formula  space group  case  observed  method  atomic volume [Å³/atom]
Ti$_{2}$SiN  R$\bar{3}$m  (11$\bar{2}$0) plane strained biaxially by +0.75%  -  r²SCAN  13
Ta$_{3}$W$_{3}$N$_{4}$  P4mm  -  -  PBEsol  11
cadmium antimonide  Pbca  (001) plane strained biaxially by +0.75%  unstrained CdSb (Pbca): volume = 28.46 Å³/atom (diffraction)  MACE-MPA-0+D3(BJ) (machine-learned potential)  29
KCdSb  P4/nmm  -  -  WC  31
ordered Hf$_{0.5}$Zr$_{0.5}$O$_{2}$  R$\bar{3}$m  -  -  PBEsol  11
ordered Hf$_{0.5}$Ti$_{0.5}$C  Pmmn  (010) plane strained biaxially by +2.25%  -  PBE  12
ordered Sn$_{0.1}$Si$_{0.4}$Ge$_{0.5}$  I$\bar{4}$  ε_[001] = +1%, uniaxial  -  GFN1-xTB (tight binding)  24
ZrV$_{4}$C$_{3}$  P6$_{3}$/mmc  external pressure of 5 GPa  -  MACE-MPA-0 (machine-learned potential)  11
AuCu$_{4}$Al$_{5}$  Cm  -  -  PBEsol  14
ordered SrHf$_{0.5}$Ti$_{0.5}$O$_{3}$  P4/mmm  (001) plane strained biaxially by +3%  -  MACE-MPA-0 (machine-learned potential)  14
FeLa$_{2}$BiO$_{6}$  R$\bar{3}$  ε_[1$\bar{1}$00] = -1.6%, uniaxial  -  MACE-MPA-0 (machine-learned potential)  15
Mg2TiSiO6  R3  +2% uniaxial strain along [0001]  -  LDA  9
Sr$_{3}$ZrTi$_{2}$O$_{9}$  P$\bar{3}$m1  ε_[0001] = -3%, uniaxial  -  rigid-ion Morse (force field)  13
1T-tantalum diselenide  P$\bar{3}$m1  (0001) plane strained biaxially by -1.5%  unstrained TaSe2 (P63/mmc): volume = 21.58 Å³/atom (diffraction)  r2SCAN+rVV10  22
cubic cesium lead fluoride  -  ε_[001] = +0.75%, uniaxial  unstrained CsPbF3 (Pm-3m): volume = 22.12 Å³/atom (diffraction)  PET-MAD-S 1.6 (machine-learned potential)  23
hcp gold  -  -  volume = 17.77 Å³/atom (diffraction)  PBE  18